hafnia (P-3m1, trigonal) was studied in r2SCAN+D3(BJ) (remark: without LO-TO splitting), where its highest Γ-point phonon frequency equals 568 cm^-1. Experiment gives HfO2 (P21/c) a highest zone-centre phonon of 773 cm⁻¹ (Raman scattering).
ZnIn2SiO6 (R-3, rhombohedral) was studied in PET-OMat-S+D3(BJ) (machine-learned potential) (remark: without LO-TO splitting), where its highest Γ-point phonon frequency equals 709 cm^-1.
Within SevenNet-l3i5 (machine-learned potential), CrIr3 (Pm-3m, cubic) (remark: without LO-TO splitting) is found to have a highest Γ-point phonon frequency of 201 cm^-1.
CaY2SnO6 (R3, rhombohedral) (+3% biaxial strain in the (10-10) plane) was studied in MACE-MPA-0 (machine-learned potential) (remark: without LO-TO splitting), where its highest Γ-point phonon frequency equals 545 cm^-1.
Within HSE06 hybrid DFT, ordered PbSnSeS0.5Te0.5 (Cm, monoclinic) (+3% biaxial strain in the (001) plane) (remark: doubtful: the cells may differ in a second way, such as a distortion that only some of them made, so their differences needn't come from the stated change; without LO-TO splitting) is found to have a highest Γ-point phonon frequency of 174 cm^-1.
Within DFT (PBEsol), NaPt2S3 (R-3m, rhombohedral) (on the lattice of NaPt2Se3) (remark: without LO-TO splitting) is found to have a highest Γ-point phonon frequency of 356 cm^-1.
Ca2HgF6 (Immm, orthorhombic) (+2.4% biaxial strain in the (001) plane) was studied in DFT (PBEsol) (remark: without LO-TO splitting), where its highest Γ-point phonon frequency equals 356 cm^-1.
Within DFT (PBEsol), OsIr7 (Fm-3m, cubic) (remark: without LO-TO splitting) is found to have a highest Γ-point phonon frequency of 196 cm^-1.
NaGaAs (C2/m, monoclinic) (+2.25% shear strain between [001] and [010]) was studied in PET-MAD-S 1.6 (machine-learned potential) (remark: without LO-TO splitting), where its highest Γ-point phonon frequency equals 261 cm^-1.
SrHg2In2 (I4/mmm, tetragonal) was studied in HSE06 hybrid DFT (remark: without LO-TO splitting), where its highest Γ-point phonon frequency equals 123 cm^-1.
Within DFT (PBEsol), AlGa3NAs3 (Pm, monoclinic) (remark: without LO-TO splitting) is found to have a highest Γ-point phonon frequency of 623 cm^-1.
Within r2SCAN meta-GGA, Be2Cd2HgSe5 (R3m, rhombohedral) (remark: without LO-TO splitting) is found to have a highest Γ-point phonon frequency of 552 cm^-1.
Within SevenNet-l3i5 (machine-learned potential), Sc2OS (R-3m, rhombohedral) (remark: without LO-TO splitting) is found to have a highest Γ-point phonon frequency of 504 cm^-1.
Pb4CdS3Se2 (I4mm, tetragonal) (+0.75% biaxial strain in the (110) plane) was studied in DFT (PBEsol) (remark: without LO-TO splitting), where its highest Γ-point phonon frequency equals 207 cm^-1.
LiVCoAl (F-43m) (+2.4% biaxial strain in the (001) plane) was studied in vdW-DF-cx (remark: without LO-TO splitting), where its highest Γ-point phonon frequency equals 505 cm^-1.
BaAl2Se4 (I4/m) was studied in DFT (PBEsol) (remark: without LO-TO splitting), where its highest Γ-point phonon frequency equals 429 cm^-1.